{"compound": "LaCoP", "space_group": "P2₁3", "method": "PBE", "net magnetic moment μ [μB/atom]": 0.0}
{"compound": "TiAl₃C₃", "space_group": "P6₃/mmc", "method": "PET-OMAD-S (machine-learned potential)", "Voigt–Reuss–Hill shear modulus [GPa]": 124.4, "Hill-averaged Young's modulus [GPa]": 301.5, "elastic tensor component C11 [GPa]": 347.1, "elastic tensor component C12 [GPa]": 130.6, "elastic tensor component C13 [GPa]": 81.20, "elastic tensor component C33 [GPa]": 301.7}
{"compound": "PbCdSe₂", "space_group": "R3̄m", "method": "SevenNet-0 (machine-learned potential)", "elastic tensor component C44 [GPa]": 23.64, "Poisson's ratio (Voigt–Reuss–Hill average)": 0.339, "polycrystalline P-wave velocity [km s⁻¹]": 3.318, "speed of sound (shear waves, polycrystal) [km s⁻¹]": 1.636, "Debye temperature derived from elastic moduli [K]": 183.1}
{"compound": "Bi₂O₂Te", "space_group": "R3̄m", "method": "PBE+D3(BJ)", "theoretical density [g/cm³]": 8.911, "mean nearest-neighbor separation [Å]": 2.502, "lattice constant a [Å]": 3.852, "lattice constant c [Å]": 25.13, "Te-site bond length averaged over the 6 nearest neighbours [Å]": 3.214}
{"compound": "Sr₂HfFeO₆", "space_group": "Fm3̄m", "method": "SevenNet-l3i5 (machine-learned potential)", "cell volume per atom [Å^3/atom]": 13}
{"compound": "PbSnP2", "space_group": "P-6m2", "method": "LDA", "ΔEf [eV per atom]": 0.1}
{"compound": "HfWO₅", "space_group": "Pm", "system": "+0.75% axial strain in the [100] direction", "method": "PET-OMAD-S (machine-learned potential)", "cell volume per atom [Å^3/atom]": 14}
{"compound": "B₂NAs", "space_group": "P3̄m1", "system": "lattice fixed to that of B₂NP", "method": "vdW-DF-C09", "theoretical bandgap [eV]": 0.0}
{"compound": "PbTiO₃", "space_group": "Amm2", "system": "biaxial ε∥ = -3%, (100) plane", "method": "PBE", "cell volume per atom [Å^3/atom]": 13, "experiment": "unstrained PbTiO3 (P4mm): volume 12.63 Å³/atom (diffraction)"}
{"compound": "GeF₂", "space_group": "Fm3̄m", "method": "LDA", "theoretical density [g/cm³]": 4.719, "mean nearest-neighbor separation [Å]": 2.330, "lattice constant a [Å]": 5.380, "Ge-site bond length averaged over the 8 nearest neighbours [Å]": 2.330, "experiment": "GeF2 (orthorhombic, P212121): density 3.64 g/cm³ (298 K)"}
{"compound": "CdMgS₂", "space_group": "P3m1", "method": "PET-OMat-S (machine-learned potential)", "remark": "without LO-TO splitting", "top zone-centre optical mode [cm^-1]": 316}
{"compound": "CuAl₂", "space_group": "Amm2", "system": "under an applied pressure of 1.5 GPa", "method": "PBE", "remark": "doubtful", "density of states within about 0.2 eV of the Fermi energy [states/eV per atom]": 0.332}
{"compound": "1T-PtSe₂", "space_group": "P3̄m1", "system": "under an applied pressure of 1 GPa", "method": "PBE+D3(BJ)", "ΔV/V [%]": -1.493}
{"compound": "GeMoP₂F₄", "space_group": "Amm2", "method": "PBE+D3(BJ)", "remark": "doubtful", "lattice parameter b [Å]": 8.729, "lattice constant c [Å]": 6.683}
{"compound": "Ba4SrZr5O15", "space_group": "Cmmm", "system": "+0.75% biaxial strain in the (001) plane", "method": "PET-MAD-S 1.6 (machine-learned potential)", "strain energy per atom [meV atom⁻¹]": 1.744, "average of the two in-plane principal stresses (tension taken as positive) [GPa]": 2.518}
{"compound": "CdZnSi2O6", "space_group": "R3", "system": "+4.5% biaxial strain in the (0001) plane", "method": "r2SCAN", "remark": "doubtful", "mh* (harmonic average over directions) [m_e]": 2.054}